DFT results

DFT (PBEsol) gives monoclinic Y2Cr2C3 in C2/m, monoclinic a DOS near EF (about ±0.2 eV) of 0.651 states/eV per atom.
r2SCAN meta-GGA gives rhombohedral CdSiN2 in R-3m, rhombohedral (lattice parameters set to CdCN2 values) a DOS near EF (about ±0.2 eV) of 0.144 states/eV per atom, a C11 of 195.8 GPa, a C12 of 130.7 GPa, a C13 of 205.5 GPa, a C33 of 316.3 GPa and a C44 of -67.43 GPa.
r2SCAN meta-GGA predicts that hexagonal ordered Zr1.5Ti1.5Ga in P-6m2, hexagonal (lattice parameters set to Zr3Ti3Sn2 values) (remark: doubtful: the average over energy may be far from the value at the Fermi level itself, and can even change the other way) has a DOS near EF (about ±0.2 eV) of 0.806 states/eV per atom.
LAK predicts that tetragonal CaLaIr4As4 in P4/mmm, tetragonal (+4.5% equibiaxial strain in (001)) (remark: doubtful) has a DOS near EF (about ±0.2 eV) of 0.734 states/eV per atom.
DFT (PBEsol) predicts that rhombohedral Ni3In2Se2 in R-3m, rhombohedral (+2% equibiaxial strain in (0001)) has a DOS near EF (about ±0.2 eV) of 0.558 states/eV per atom, a total energy per atom referenced to zero strain of 5.810 meV atom⁻¹ and an average in-plane stress (σxx + σyy)/2 (tensile > 0) of 2.747 GPa.
DFT (PBEsol) gives monoclinic Sr2AuZn in P21/m, monoclinic (-1.5% equibiaxial strain in (001)) a DOS near EF (about ±0.2 eV) of 0.644 states/eV per atom, a total energy per atom referenced to zero strain of 1.808 meV atom⁻¹ and an average in-plane stress (σxx + σyy)/2 (tensile > 0) of -0.692 GPa.
r2SCAN meta-GGA predicts that B2 RuGa in Pm-3m, cubic (+1.5% equibiaxial strain in (001), other strain components zero) has a DOS near EF (about ±0.2 eV) of 0.873 states/eV per atom, a ⟨vF⟩ of 4.936 10⁵ m/s, a total energy per atom referenced to zero strain of 8.666 meV atom⁻¹ and an average in-plane stress (σxx + σyy)/2 (tensile > 0) of 6.855 GPa.
HSE06+D3(BJ) predicts that SnTi2Te3Se3 in P3m1 (on the lattice of SnPd2Te3Se3) has a DOS near EF (about ±0.2 eV) of 0.167 states/eV per atom.
r2SCAN meta-GGA predicts that tetragonal CaCo2As2 in I4/mmm, tetragonal has a DOS near EF (about ±0.2 eV) of 0.433 states/eV per atom, a spin polarization near EF of 14.31 %, a maximum site-projected spin moment of 0.867 μ_B and an orbital magnetic moment μL of the most magnetic species of 0.025 μ_B. Experimentally, it has an ordered moment of 0.37 μB (for Co, 10 K, saturation magnetisation).
DFT (PBEsol) gives tetragonal CrZn in P4/nmm, tetragonal (lattice parameters set to CrAl values) a DOS near EF (about ±0.2 eV) of 0.751 states/eV per atom and a ⟨vF⟩ of 2.527 10⁵ m/s.
HSE06 hybrid DFT predicts that hexagonal Ti2ZrRuN4 in P-6m2, hexagonal has a DOS near EF (about ±0.2 eV) of 0.574 states/eV per atom.
DFT-LDA gives monoclinic IrGa2 in C2/m, monoclinic a DOS near EF (about ±0.2 eV) of 0.252 states/eV per atom.